Computed values

When ordered In0.5Ga0.5Sb in P3m1, No. 156 is calculated with PET-OMat-S (machine-learned potential), the modulus of rigidity (Hill average) is 21.03 GPa, the isotropic Young's modulus in the Voigt–Reuss–Hill (VRH) scheme is 53.52 GPa, the second-order elastic constant C11 is 68.45 GPa, the second-order elastic constant C12 is 27.99 GPa, the second-order elastic constant C13 is 19.26 GPa and the second-order elastic constant C33 is 83.29 GPa.
When Mg2SnGeO6 in R3 is calculated with SevenNet-l3i5 (machine-learned potential), the modulus of rigidity (Hill average) is 78.96 GPa, the isotropic Young's modulus in the Voigt–Reuss–Hill (VRH) scheme is 201.5 GPa, the second-order elastic constant C11 is 295.9 GPa, the second-order elastic constant C12 is 122.6 GPa, the second-order elastic constant C13 is 74.15 GPa and the second-order elastic constant C33 is 235.9 GPa.
When LiBiH6 in R-3, No. 148 is calculated with AM05, the modulus of rigidity (Hill average) is 7.89 GPa, the isotropic Young's modulus in the Voigt–Reuss–Hill (VRH) scheme is 18.68 GPa, the second-order elastic constant C11 is 18.83 GPa, the second-order elastic constant C12 is 0.79 GPa, the second-order elastic constant C13 is 7.74 GPa and the second-order elastic constant C33 is 21.20 GPa.
When In2GaAlSb4 in Pm, No. 6 is calculated with PET-OMat-S (machine-learned potential), the modulus of rigidity (Hill average) is 22.02 GPa, the isotropic Young's modulus in the Voigt–Reuss–Hill (VRH) scheme is 56.02 GPa, the polycrystalline Poisson's ratio ν (Hill average) is 0.272, the estimated Vickers hardness (empirical correlation) is 3.325 GPa, the longitudinal wave speed cL in a polycrystal is 3.719 km s⁻¹ and the polycrystalline shear wave velocity is 2.082 km s⁻¹.
We ran DFT (PBEsol) on RbLiTa2O6 in Fm-3m and found that its modulus of rigidity (Hill average) is 122.5 GPa, its isotropic Young's modulus in the Voigt–Reuss–Hill (VRH) scheme is 306.4 GPa, its second-order elastic constant C11 is 454.4 GPa, its second-order elastic constant C12 is 80.70 GPa and its second-order elastic constant C44 is 91.70 GPa.
When Ag2Co3 in R-3m, No. 166 is calculated with EAM (force field), the modulus of rigidity (Hill average) is 49.09 GPa, the isotropic Young's modulus in the Voigt–Reuss–Hill (VRH) scheme is 132.4 GPa, the second-order elastic constant C11 is 229.5 GPa, the second-order elastic constant C12 is 112.8 GPa, the second-order elastic constant C13 is 98.83 GPa and the second-order elastic constant C33 is 230.2 GPa.
We ran PET-MAD-S 1.6 (machine-learned potential) on ZrWN in Cm and found that its modulus of rigidity (Hill average) is 108.2 GPa, its isotropic Young's modulus in the Voigt–Reuss–Hill (VRH) scheme is 282.5 GPa, its polycrystalline Poisson's ratio ν (Hill average) is 0.305, its longitudinal wave speed cL in a polycrystal is 5.756 km s⁻¹, its polycrystalline shear wave velocity is 3.047 km s⁻¹ and its Debye temperature ΘD from the average sound velocity is 423.5 K.
When ordered In0.5Ga0.5P in P-4m2, No. 115 (same cell size and shape as InGaAs2) is calculated with DFT (PBE), the modulus of rigidity (Hill average) is 32.22 GPa, the isotropic Young's modulus in the Voigt–Reuss–Hill (VRH) scheme is 71.87 GPa, the second-order elastic constant C11 is 78.36 GPa, the second-order elastic constant C12 is 1.49 GPa, the second-order elastic constant C13 is 13.73 GPa and the second-order elastic constant C33 is 65.73 GPa.
When Sr2RuSnO6 in P4/mmm is calculated with SevenNet-0 (machine-learned potential), the modulus of rigidity (Hill average) is 67.67 GPa, the isotropic Young's modulus in the Voigt–Reuss–Hill (VRH) scheme is 175.4 GPa, the second-order elastic constant C11 is 241.8 GPa, the second-order elastic constant C12 is 85.50 GPa, the second-order elastic constant C13 is 96.69 GPa and the second-order elastic constant C33 is 249.4 GPa.
When GeCPb6 in Cm, No. 8 is calculated with PET-OMat-S (machine-learned potential), the modulus of rigidity (Hill average) is 8.14 GPa, the isotropic Young's modulus in the Voigt–Reuss–Hill (VRH) scheme is 22.43 GPa, the polycrystalline Poisson's ratio ν (Hill average) is 0.378, the longitudinal wave speed cL in a polycrystal is 2.155 km s⁻¹, the polycrystalline shear wave velocity is 0.954 km s⁻¹ and the Debye temperature ΘD from the average sound velocity is 102.2 K.
We ran MACE-MPA-0+D3(BJ) (machine-learned potential) on CdSc2SnO6 in P-3m1, No. 164 and found that its modulus of rigidity (Hill average) is 22.21 GPa, its isotropic Young's modulus in the Voigt–Reuss–Hill (VRH) scheme is 61.65 GPa, its second-order elastic constant C11 is 181.6 GPa, its second-order elastic constant C12 is 116.6 GPa, its second-order elastic constant C13 is 79.78 GPa and its second-order elastic constant C33 is 73.65 GPa.
When CdHgZnTe3 in P3m1, No. 156 is calculated with DFT (PBE), the modulus of rigidity (Hill average) is 14.75 GPa, the isotropic Young's modulus in the Voigt–Reuss–Hill (VRH) scheme is 39.01 GPa, the second-order elastic constant C11 is 58.29 GPa, the second-order elastic constant C12 is 26.20 GPa, the second-order elastic constant C13 is 23.47 GPa and the second-order elastic constant C33 is 67.08 GPa.
We ran MACE-MPA-0 (machine-learned potential) on ordered In0.2Ga0.8As in R3m, No. 160 and found that its modulus of rigidity (Hill average) is 26.95 GPa, its isotropic Young's modulus in the Voigt–Reuss–Hill (VRH) scheme is 69.94 GPa, its second-order elastic constant C11 is 101.1 GPa, its second-order elastic constant C12 is 38.24 GPa, its second-order elastic constant C13 is 31.10 GPa and its second-order elastic constant C33 is 115.2 GPa.
In the lab, Cu (Fm-3m) shows a Poisson's ratio of 0.343 (annealed). In the lab, Cu (fcc, Fm-3m) shows a shear modulus of 48 GPa and a Young's modulus of 124 GPa. When Cu in I4/mmm is calculated with EAM (force field) (remark: doubtful: it relaxed to a cell whose proportions differ from the given one's by over 8%), the modulus of rigidity (Hill average) is 31.67 GPa, the isotropic Young's modulus in the Voigt–Reuss–Hill (VRH) scheme is 87.67 GPa, the second-order elastic constant C11 is 131.3 GPa, the second-order elastic constant C12 is 123.6 GPa, the second-order elastic constant C44 is 87.92 GPa and the polycrystalline Poisson's ratio ν (Hill average) is 0.384.
We ran DFT (PBEsol) on Ca3ZnS4 in Pm-3m and found that its modulus of rigidity (Hill average) is 39.92 GPa, its isotropic Young's modulus in the Voigt–Reuss–Hill (VRH) scheme is 99.49 GPa, its second-order elastic constant C11 is 140.0 GPa, its second-order elastic constant C12 is 27.98 GPa, its second-order elastic constant C44 is 31.73 GPa and its polycrystalline Poisson's ratio ν (Hill average) is 0.246.
We ran PET-OMat-S (machine-learned potential) on ordered AlP0.4As0.6 in R3m, No. 160 and found that its modulus of rigidity (Hill average) is 42.51 GPa, its isotropic Young's modulus in the Voigt–Reuss–Hill (VRH) scheme is 106.8 GPa, its second-order elastic constant C11 is 136.8 GPa, its second-order elastic constant C12 is 44.81 GPa, its second-order elastic constant C13 is 36.17 GPa and its second-order elastic constant C33 is 147.5 GPa.
When Nb2CSi in R-3m, No. 166 is calculated with PET-MAD-S 1.6 (machine-learned potential), the modulus of rigidity (Hill average) is 83.04 GPa, the isotropic Young's modulus in the Voigt–Reuss–Hill (VRH) scheme is 218.4 GPa, the second-order elastic constant C11 is 287.0 GPa, the second-order elastic constant C12 is 125.4 GPa, the second-order elastic constant C13 is 163.2 GPa and the second-order elastic constant C33 is 303.1 GPa.
When Pt3Ni5Si4 in P3m1, No. 156 is calculated with PET-OMat-S (machine-learned potential), the modulus of rigidity (Hill average) is 51.65 GPa, the isotropic Young's modulus in the Voigt–Reuss–Hill (VRH) scheme is 139.8 GPa, the second-order elastic constant C11 is 294.8 GPa, the second-order elastic constant C12 is 186.5 GPa, the second-order elastic constant C13 is 125.5 GPa and the second-order elastic constant C33 is 142.4 GPa.
In experiments on HgTe (F-43m), the shear modulus is 14.7 GPa and the Young's modulus is 39.4 GPa (290 K, Hill average from single-crystal stiffnesses). When wurtzite HgTe is calculated with DFT (PBE) (remark: doubtful), the modulus of rigidity (Hill average) is 12.47 GPa, the isotropic Young's modulus in the Voigt–Reuss–Hill (VRH) scheme is 33.33 GPa, the second-order elastic constant C11 is 51.84 GPa, the second-order elastic constant C12 is 28.45 GPa, the second-order elastic constant C13 is 20.52 GPa and the second-order elastic constant C33 is 61.92 GPa.
When ZrV in Cmmm, No. 65 is calculated with DFT (r2SCAN) (remark: doubtful), the modulus of rigidity (Hill average) is 25.51 GPa, the isotropic Young's modulus in the Voigt–Reuss–Hill (VRH) scheme is 70.10 GPa, the polycrystalline Poisson's ratio ν (Hill average) is 0.374, the longitudinal wave speed cL in a polycrystal is 4.505 km s⁻¹, the polycrystalline shear wave velocity is 2.021 km s⁻¹ and the Debye temperature ΘD from the average sound velocity is 254.8 K.
We ran MACE-MPA-0 (machine-learned potential) on InGaSe3 in R32 and found that its modulus of rigidity (Hill average) is 6.65 GPa, its isotropic Young's modulus in the Voigt–Reuss–Hill (VRH) scheme is 19.23 GPa, its second-order elastic constant C11 is 84.52 GPa, its second-order elastic constant C12 is 67.05 GPa, its second-order elastic constant C13 is 36.45 GPa and its second-order elastic constant C33 is 83.96 GPa.
When LaYGa2O6 in P-3m1, No. 164 is calculated with DFT (PBE), the modulus of rigidity (Hill average) is 56.63 GPa, the isotropic Young's modulus in the Voigt–Reuss–Hill (VRH) scheme is 150.5 GPa, the second-order elastic constant C11 is 193.4 GPa, the second-order elastic constant C12 is 103.3 GPa and the second-order elastic constant C13 is 130.0 GPa.
We ran MACE-MPA-0 (machine-learned potential) on ordered W0.5Mo0.5N in Cc, No. 9 (remark: doubtful) and found that its modulus of rigidity (Hill average) is 223.2 GPa, its isotropic Young's modulus in the Voigt–Reuss–Hill (VRH) scheme is 574.4 GPa, its polycrystalline Poisson's ratio ν (Hill average) is 0.286, its longitudinal wave speed cL in a polycrystal is 7.614 km s⁻¹, its polycrystalline shear wave velocity is 4.165 km s⁻¹ and its Debye temperature ΘD from the average sound velocity is 643.3 K.
We ran DFT (PBE) on RbTlSnF6 in P3m1, No. 156 and found that its modulus of rigidity (Hill average) is 6.05 GPa, its isotropic Young's modulus in the Voigt–Reuss–Hill (VRH) scheme is 16.41 GPa, its second-order elastic constant C11 is 35.89 GPa, its second-order elastic constant C12 is 17.72 GPa and its second-order elastic constant C13 is 10.89 GPa.
We ran DFT (PBEsol) on ordered Sc0.5In0.5N in P4/mmm, No. 123 and found that its modulus of rigidity (Hill average) is 120.9 GPa, its isotropic Young's modulus in the Voigt–Reuss–Hill (VRH) scheme is 300.3 GPa, its second-order elastic constant C11 is 381.4 GPa, its second-order elastic constant C12 is 82.39 GPa and its second-order elastic constant C13 is 126.8 GPa.
We ran DFT (PBE) on BaPbZr2O6 in P4/mmm, No. 123 and found that its modulus of rigidity (Hill average) is 82.74 GPa, its isotropic Young's modulus in the Voigt–Reuss–Hill (VRH) scheme is 210.3 GPa, its second-order elastic constant C11 is 289.0 GPa, its second-order elastic constant C12 is 86.59 GPa and its second-order elastic constant C13 is 83.22 GPa.
When Ba2LaSbO6 in Fm-3m is calculated with MACE-MPA-0+D3(BJ) (machine-learned potential), the modulus of rigidity (Hill average) is 55.01 GPa, the isotropic Young's modulus in the Voigt–Reuss–Hill (VRH) scheme is 143.5 GPa, the second-order elastic constant C11 is 240.1 GPa, the second-order elastic constant C12 is 63.06 GPa, the second-order elastic constant C44 is 39.61 GPa and the polycrystalline Poisson's ratio ν (Hill average) is 0.304.
When wurtzite Si0.5Ge0.5 is calculated with SevenNet-l3i5 (machine-learned potential), the modulus of rigidity (Hill average) is 38.51 GPa, the isotropic Young's modulus in the Voigt–Reuss–Hill (VRH) scheme is 98.05 GPa and the energy difference ΔE with respect to the Cm phase is 32.40 meV atom⁻¹.
We ran MACE-MPA-0+D3(BJ) (machine-learned potential) on BaSrHfTiO6 in P4/mmm, No. 123 and found that its modulus of rigidity (Hill average) is 104.4 GPa, its isotropic Young's modulus in the Voigt–Reuss–Hill (VRH) scheme is 260.3 GPa, its ω_max(Γ) of the simulation cell is 855.2 cm-1 and its energy relative to the ordered P42/mmc structure is -5.345 meV atom⁻¹.
We ran PET-OMAD-S (machine-learned potential) on In6AlAs7 in I-4m2 and found that its modulus of rigidity (Hill average) is 26.18 GPa, its isotropic Young's modulus in the Voigt–Reuss–Hill (VRH) scheme is 67.83 GPa, its second-order elastic constant C11 is 97.37 GPa, its second-order elastic constant C12 is 25.08 GPa, its second-order elastic constant C13 is 43.82 GPa and its second-order elastic constant C33 is 76.57 GPa.
Experimentally, ZnTe (F-43m) has a shear modulus of 23.4 GPa, a Young's modulus of 61.1 GPa and a Poisson's ratio of 0.3 (isotropic average of measured elastic constants). We ran MACE-MPA-0 (machine-learned potential) on NaCl-type ZnTe and found that its modulus of rigidity (Hill average) is 22.20 GPa, its isotropic Young's modulus in the Voigt–Reuss–Hill (VRH) scheme is 57.58 GPa, its second-order elastic constant C11 is 80.14 GPa, its second-order elastic constant C12 is 30.82 GPa, its second-order elastic constant C44 is 20.69 GPa and its polycrystalline Poisson's ratio ν (Hill average) is 0.297.
We ran PW91 on MgTe in F-43m, No. 216 and found that its modulus of rigidity (Hill average) is 13.00 GPa, its isotropic Young's modulus in the Voigt–Reuss–Hill (VRH) scheme is 34.73 GPa, its second-order elastic constant C44 is 17.68 GPa, its polycrystalline shear wave velocity is 1.896 km s⁻¹ and its Debye temperature ΘD from the average sound velocity is 193.9 K.